First-principles data

[HSE06] GaLaOS₂ in Pbcm: computed bandgap energy = 3.02 eV; vs observed: band gap = 3.0 eV (diffuse reflectance)
[an optimally tuned hybrid with spin-orbit coupling] Al₂S₈Zn₅ in I-4m2: computed bandgap energy = 4.28 eV
[r2SCAN] SbSe₃Y in Pnma: computed bandgap energy = 1.52 eV
[HSE06] half-Heusler ScNiBi in F-43m: computed bandgap energy = 0.26 eV
[DD-r2SCANH with spin-orbit coupling] Br₄Rb₂Sr in Pbam: computed bandgap energy = 7.20 eV
[r2SCAN] ZnBeO2 in Pna21: computed bandgap energy = 3.54 eV
[r2SCAN+rVV10] BiFNb₂O₆ in Imma: computed bandgap energy = 2.58 eV
[HSE06] Y3AgN in Pm-3m: computed bandgap energy = 0.00 eV
[HSE06] Sr5Ta4O15 in P-3c1: computed bandgap energy = 4.93 eV; vs observed: Sr5Ta4O15 (P-3m1): band gap = 4.51 eV (powder, optical absorption)
[DD-RSH-CAM with spin-orbit coupling] Bi₂Ca₄O₉ in P-3c1: computed bandgap energy = 4.53 eV
[r2SCAN] STi₂ in Pnnm: computed bandgap energy = 0.00 eV; vs observed: band gap = 0 eV (metallic, no gap)
[r2SCAN] Cl₈PbSr₃ in I4/mmm: computed bandgap energy = 4.83 eV